{"compound": "AgMg6AlSn8(BO3)16", "space_group": "R-3", "method": "DFT-r2SCAN", "volume [Å³ per atom]": 10}
{"compound": "ZnCo2S4", "space_group": "Fd-3m", "method": "DFT-r2SCAN", "volume [Å³ per atom]": 16}
{"compound": "MnAu3Sn4", "space_group": "P6_3mc", "method": "DFT-r2SCAN", "volume [Å³ per atom]": 23}
{"compound": "Na2SiO3", "space_group": "Cmc21", "method": "DFT-PBEsol", "volume [Å³ per atom]": 13, "experimental value": "volume = 12.58 Å³/atom (diffraction)"}
{"compound": "Ca2P2O7", "space_group": "C2/c", "method": "r2SCAN+rVV10", "volume [Å³ per atom]": 13, "experimental value": "Ca2P2O7 (P41): volume = 12.27 Å³/atom (diffraction)"}
{"compound": "inverse spinel CuGa2O4", "space_group": "Imma", "method": "r2SCAN+U+rVV10", "volume [Å³ per atom]": 10}
{"compound": "Zn2SbI", "space_group": "I-42d", "method": "r2SCAN+rVV10", "volume [Å³ per atom]": 30}
{"compound": "Li2Ni2B", "space_group": "P4/mbm", "method": "DFT-PBEsol", "volume [Å³ per atom]": 11}